Computed values

Compound & Space group & Case & Method & Remark & Computed band gap E_g [eV] & lab value \\
\hline
YInAl2N4 & R3m & - & HSE06 & - & 2.30 & - \\
(010) Al4TiW surface & Amm2, orthorhombic & slab thickness = 5.8 Å & PBE & - & 0.00 & - \\
NbO2 & C2/m, monoclinic & - & LDA & - & 0.00 & NbO2 (I41/a): band gap = 0.88 eV \\
OSn & - & sheet & r²SCAN & doubtful: it relaxed to a cell whose proportions differ from the given one's by over 8% & 2.89 & - \\
epsilon-In2S3 & - & - & HSE06@PBE & - & 1.43 & In2S3 (I41/amd): band gap = 2.1 eV \\
Al5P2As3 & R3m & (11-20) surface, 8.0 Å film & PBE+D3(BJ) & - & 1.24 & - \\
CdHgSe4Zn2 & P-42m, tetragonal & - & HSE06 & - & 1.21 & - \\
Cd2Ga3InS8 & C2, monoclinic & - & r2SCAN+D3(BJ) & - & 1.52 & - \\
(010) ordered Mg0.5Zn0.5O surface & Pmc21, orthorhombic & slab thickness = 5.6 Å & HSE06@PBE & - & 3.83 & Mg0.5Zn0.5O (alloy, P63mc): band gap = 4.5 eV (film) \\
B4OsRu & Pmm2, orthorhombic & - & r²SCAN & - & 0.00 & - \\
Y4AsPS3 & P-6m2 & - & WC & - & 0.00 & - \\
(0001) Pt2Rh surface & P-3m1, trigonal & slab thickness = 20.4 Å & WC & - & 0.00 & - \\
(100) rutile-type O2Si surface & - & slab thickness = 6.4 Å & HSE06@PBE & - & 6.46 & bulk O2Si (P42/mnm): optical gap = 8.75 eV (single crystal, 290 K, optical absorption threshold) \\
NiCuAl & Imm2 & - & PBE & - & 0.00 & - \\
HfSnO4 & Cmmm & (100) surface, 13.5 Å film & HSE06@PBE & - & 3.18 & - \\
(11-20) BeCTeTi surface & R3m, rhombohedral & slab thickness = 10.0 Å & PBEsol & doubtful: the cells may differ in a second way, such as a distortion that only some of them made, so their differences needn't come from the stated change & 0.00 & - \\
GeSiO4 & I41md & (110) surface, 8.6 Å film & HSE06 & - & 4.96 & - \\
(010) LiNa2O6Rh3 surface & C2/m, monoclinic & slab thickness = 14.1 Å & r2SCAN+D3(BJ)-ATM & - & 0.18 & - \\
ordered Sn0.5Ge0.5Se2 & P2/m, monoclinic & - & optB86b-vdW & - & 0.00 & - \\
tetragonal zircon BiVO4 & I41/amd & (110) surface, 5.2 Å film & r²SCAN & - & 3.63 & - \\
(110) cubic GaP surface & - & slab thickness = 5.8 Å & r²SCAN & - & 0.61 & bulk GaP (zinc blende, F-43m): band gap = 2.26 eV (indirect) \\
2H-WS2 & P63/mmc & sheet, 4 layers & HSE06@PBE & - & 1.64 & WS2 (P63/mmc): optical gap = 1.98 eV (nanostructure, 1 layer, room-temperature photoluminescence) \\
PS3Zn & C2/m, monoclinic & sheet, thickness 1 layer & HSE06@PBE & - & 3.36 & bulk PS3Zn (C2/m): optical gap = 3.4 eV \\
SnGeS2 & Cm & (010) surface, 3.9 Å film & HSE06@PBE & - & 1.78 & - \\